First-principles data

## C18H16S2 (space group P21/c, No. 14)
r2SCAN+D3(BJ) results
computed band gap: 2.85 eV

## CsH (cesium hydride) (space group Pm-3m, No. 221), (111) biaxial strain, ε∥ = +3%, ε⊥ = 0
HSE06 results
computed band gap: 3.58 eV
observed: CsH (Fm-3m): band gap = 4.4 eV (at zero pressure)

## C20H19NO4 (space group P-1, No. 2)
optB86b-vdW results
computed band gap: 1.91 eV

## NbMnRuGa (space group F-43m), -4.5% biaxial strain in the (001) plane
PBEsol+DMFT results
computed band gap: 0.00 eV

## Pb2CdO2I2 (space group C2/m)
vdW-DF3-opt2 results
computed band gap: 2.06 eV

## PbZn2SnTe4 (lead zinc tin telluride) (space group Pmmm, No. 47)
MVS results
computed band gap: 0.00 eV

## LaNiO3 (space group R-3c), +2.4% uniaxial strain along [1-100], other dimensions held
PBEsol results
computed band gap: 0.00 eV
observed: unstrained LaNiO3 (R-3c): band gap = 0 eV (a metal, no gap)

## SrBaHf2O6 (space group P4/mmm)
LDA results
computed band gap: 3.52 eV

## C48H26N20 (space group P-1, No. 2), P = 4.5 GPa
HISS results
remark: doubtful: the gap is so narrow that the bands may be crossed or inverted
computed band gap: 0.13 eV

## Ba2Al2O5 (barium aluminum oxide) (space group P4/mmm, No. 123), P = 10 GPa
PBE0 results
computed band gap: 3.37 eV

## intermetallic NiAgPd2In2 (space group P3m1, No. 156), (11-20) biaxial strain, ε = -2%
r²SCAN results
computed band gap: 0.00 eV

## PbGe2SeTe2 (space group Immm)
TPSSh results
computed band gap: 0.81 eV

## Ga5Al3N5As3 (space group Pm, No. 6)
HSE06 results
computed band gap: 0.00 eV

## Na6AsPS8 (space group Pm, No. 6), +2% [001] uniaxial strain, lateral dimensions fixed
PBEsol results
computed band gap: 2.12 eV

## Ge2Sb2Se5 (space group P-3m1, No. 164)
HSE06 results
computed band gap: 0.00 eV

## intermetallic Ta2Cr (space group I4/mmm, No. 139), +1% [110] uniaxial strain, lateral dimensions fixed
HSE06 results
computed band gap: 0.00 eV

## W3S2Se2Te2 (space group P3m1, No. 156), P3m1 ordered phase, 4% dissimilar pairs
r2SCAN+D3(BJ) results
computed band gap: 0.27 eV

## ZrFe6P4 (zirconium iron phosphide) (space group P-6m2, No. 187)
r²SCAN results
computed band gap: 0.00 eV

## MgZnPb2P4O16 (space group C2/m, No. 12), at the lattice parameters of MgZnSn2P4O16
PBEsol results
computed band gap: 1.23 eV

## HfS2 (hafnium sulfide) (space group P-3m1, No. 164), at the lattice parameters of HfSe2
optB88-vdW results
computed band gap: 1.48 eV
observed: unstrained HfS2 (1T layered, P-3m1): band gap = 2.0 eV

## Mg3Sc2O6 (magnesium scandium oxide) (space group R3m, No. 160)
HSE06 results
computed band gap: 4.23 eV

## Si2H2Cl4 (space group P21/c, No. 14), P = 2 GPa
HISS results
computed band gap: 6.22 eV

## intermetallic Hf8Cr (space group I4/mmm, No. 139)
MS1 results
computed band gap: 0.00 eV

## zinc blende MgSe
mTASK results
computed band gap: 5.73 eV
observed: band gap = 4.0 eV (zincblende)

## Cs3NbO8 (space group I-42m)
GW (G₀W₀@HSE06) results
computed band gap: 6.08 eV

## InO (space group Immm)
r²SCAN results
computed band gap: 1.05 eV

## Mo2VReTe8 (molybdenum vanadium rhenium telluride) (space group Imm2, No. 44)
GW (G₀W₀@r2SCAN) results
computed band gap: 0.85 eV

## C10H8As3O6V (space group C2, No. 5)
HSE06+D3 results
remark: doubtful: it relaxed to a cell whose proportions differ from the given one's by over 8%
computed band gap: 2.90 eV

## Sb3Se4 (space group R-3m, No. 166), uniaxial strain ε = -3.6% along [11-20]
HSE06+D3(BJ) results
computed band gap: 0.00 eV

## Na2AgPS4 (space group I-4), on the lattice of Na2AgAsS4
r²SCAN results
computed band gap: 2.18 eV

## intermetallic Ti4RhCu (space group Cmmm, No. 65)
PBEsol results
computed band gap: 0.00 eV

## SnReTe4 (tin rhenium telluride) (space group C2/m, No. 12)
HSE06 results
computed band gap: 0.00 eV